Computed values

Q: What does HSE06 give for a neutral missing O atom (VO) (4-fold site) in SrNi$_2$As$_2$O$_8$ in R$\bar{3}$ (simulation box of 52 atoms)?
A: The calculated widest gap near the Fermi level is 3.882 eV, the calculated gap between filled and empty levels is 3.882 eV, the net spin moment of the cell is 16 μB and the largest spin moment on one atom is 1.752 μB.

As measured, undoped MgSe (zincblende, F-43m) has a band gap of 4.0 eV.
Q: What does TASK give for Hf substituting for Mg (HfMg) in wurtzite MgSe in P6$_3$mc (site fraction 1/24)?
A: The calculated widest gap near the Fermi level is 3.723 eV and the calculated gap between filled and empty levels is 1.210 eV.

Task: estimate the RS-DDH result for MgInSiN$_3$ in Cc.
Answer: calculated widest gap near the Fermi level 3.651 eV and calculated gap between filled and empty levels 3.651 eV

When undoped BiGaTeO6 (P312) is measured, the band gap is 3.49 eV (298 K, UV-vis diffuse reflectance).
Q: What does r²SCAN+D3(BJ) give for Zn substituting for Ga (ZnGa) in BiGaTeO$_6$ in P312 (site fraction 1/6)?
A: The calculated widest gap near the Fermi level is 2.792 eV and the calculated gap between filled and empty levels is 0.000 eV.